Within PBEsol, CoPt₃V₄ in P4/mmm (in the unit cell of V₄Ru₃Co) is found to have a DOS within ~0.2 eV of E_F of 1.664 states/eV per atom, a spin polarization P close to the Fermi level of 4.98 % and a largest single-site spin moment (m_max) of 0.294 μ_B.
U2Nb in P6/mmm was studied in PBEsol, where its mean atomic volume equals 18.5 Å3/atom.
TaPt6Sb in P4/mmm was studied in WC, where its DOS within ~0.2 eV of E_F equals 0.742 states/eV per atom.
Within HSE12, ordered MoS₀.₅Se₁.₅ in P3m1 is found to have a calculated E_g of 1.38 eV.
copper antimony disulphide in Pnma (3 GPa) was studied in evGW@r²SCAN, where its absorption edge at α = 10 μm⁻¹ equals 2.052 eV, its reflectance at 589 nm equals 42.19 %, its refractive index at 589 nm equals 4.633, its optical constant k at λ = 589 nm equals 0.572, its refractive index at 193 nm equals 1.973 and its optical constant k at λ = 193 nm equals 2.154.
Ga₂IrO₆ in Pnnm (+2% [100] uniaxial strain) was studied in PBEsol, where its calculated E_g equals 0.00 eV.
Within PBEsol, Ba3RhC3N3 in P63/m (+1.6% uniaxial strain along [11-20]) is found to have a direction-averaged hole mass m_h (harmonic mean) of 1.342 mₑ, an E_strained − E_unstrained of 0.943 meV per atom and a σ (uniaxial, tension positive) of 1.016 GPa.
Within rVV10, Sn₂MgCl₆ in C2/m is found to have a bulk modulus B_0 of 22 GPa.
Within HSE06, orthorhombic ZnGeN2 in Pna21 (+2.25% uniaxial strain along [100], other dimensions held) is found to have a calculated minimum direct band gap of 3.126 eV. Measurements on unstrained ZnGeN2 (Pna21) find a band gap of 3.2 eV (powder, diffuse reflectance at room temperature).
ordered Hg₀.₁₂₅Cd₀.₃₇₅Zn₀.₅Te in R3m (sheared by +2.4% between the [0001] and [11̄00] axes) was studied in AK13, where its electron band mass equals 0.15 mₑ.
Within PET-OMat-S+D3(BJ) (machine-learned potential), InAl₅Sb₂As₄ in P3m1 is found to have a c44 of 26.95 GPa, a Poisson's ratio from the Hill-averaged bulk and shear moduli of 0.284, a Vickers hardness (empirical model) of 4.668 GPa, a longitudinal sound speed in the polycrystalline material of 4.901 km s⁻¹, a transverse wave speed c_T in a polycrystalline solid of 2.692 km s⁻¹ and a Debye temperature from elastic constants of 302.7 K.
BaSF in C2/m was studied in LDA, where its electron band mass equals 1.50 mₑ.
Ga₂Zn₂La₃ in C2/m was studied in r²SCAN, where its mean atomic volume equals 25.2 Å3/atom.
Within HSE06, anti-La2O3-type trimagnesium dinitride (-1.5% biaxial strain parallel to (112̄0)) is found to have an electron band mass of 0.21 mₑ.
Within optB88-vdW, C54 titanium digermanide in Fddd is found to have a calculated E_g of 0.00 eV. In experiments on it, the band gap is 0 eV (metallic, no gap).
Cr3Si-type PtNb₃ (-2% biaxial strain parallel to (110)) was studied in r²SCAN+SOC, where its mean atomic volume equals 16.9 Å3/atom. In the lab, unstrained PtNb3 (Pm-3n) shows a volume of 17.13 Å³/atom (diffraction).
Within r²SCAN, AlPbBa₂ in R3m is found to have a mean atomic volume of 45.2 Å3/atom.
Within PBEsol, Au5In2Sn2 in P-3m1 (at 0.5 GPa) (remark: doubtful) is found to have a DOS within ~0.2 eV of E_F of 0.333 states/eV per atom.
Nb₂Se in C2/m was studied in MACE-MPA-0 (machine-learned potential), where its mean atomic volume equals 18.8 Å3/atom. When Nb2Se (C2/m) is measured, the volume is 18.51 Å³/atom (diffraction).
Within rSCAN, MgLi₂C₂O₆ in R3̄ is found to have a calculated minimum direct band gap of 5.904 eV.
Within HSE06, Ruddlesden-Popper HfSr₂O₄ in I4/mmm is found to have a calculated E_g of 5.25 eV.
Sc6RuTe2 in P-62m was studied in MACE-MPA-0 (machine-learned potential), where its mean atomic volume equals 22.4 Å3/atom.
Within HSE12, LaPdSb2 in P4/nmm (on the lattice of UPdSb2) is found to have a DOS within ~0.4 eV of E_F of 0.450 states/eV per atom.
Ti6Co5Cu in Immm was studied in r²SCAN, where its DOS within ~0.4 eV of E_F equals 0.702 states/eV per atom, its spin polarization P close to the Fermi level equals 45.34 % and its largest single-site spin moment (m_max) equals 1.316 μ_B.
CrFeSr₂Se₆ in Fm3̄m was studied in PET-OMat-S (machine-learned potential), where its mean atomic volume equals 24.1 Å3/atom.
Cu₅NiCo₄ in Cm was studied in EAM (force field), where its mean atomic volume equals 11.5 Å3/atom.
Sn₂Cu₂Y in P4/nmm (+2% biaxial strain parallel to (001)) was studied in MACE-MPA-0 (machine-learned potential), where its mean atomic volume equals 21.0 Å3/atom.
Within PET-OMat-S (machine-learned potential), Fe₅Ir in C2/m is found to have a bulk modulus B_0 of 119 GPa.
Within LDA, C₃H₉In in P4₂/n (4.5 GPa) is found to have an electron band mass of 0.82 mₑ.
Al₂In₃B₂N₇ in I4mm (3 GPa) was studied in AM05, where its DOS within ~0.4 eV of E_F equals 0.122 states/eV per atom.
Au₃Cr in I4/mmm was studied in PBEsol (remark: doubtful), where its magnetocrystalline anisotropy per atom (positive favours an easy axis over an easy plane) equals 0.394 meV per atom and its volumetric magnetocrystalline anisotropy K_mc (positive for easy axis, negative for easy plane) equals 3.866 MJ/m³.
Within SevenNet-0 (machine-learned potential), Ga₂AuAgSm in P4/nmm is found to have a mean atomic volume of 20.7 Å3/atom.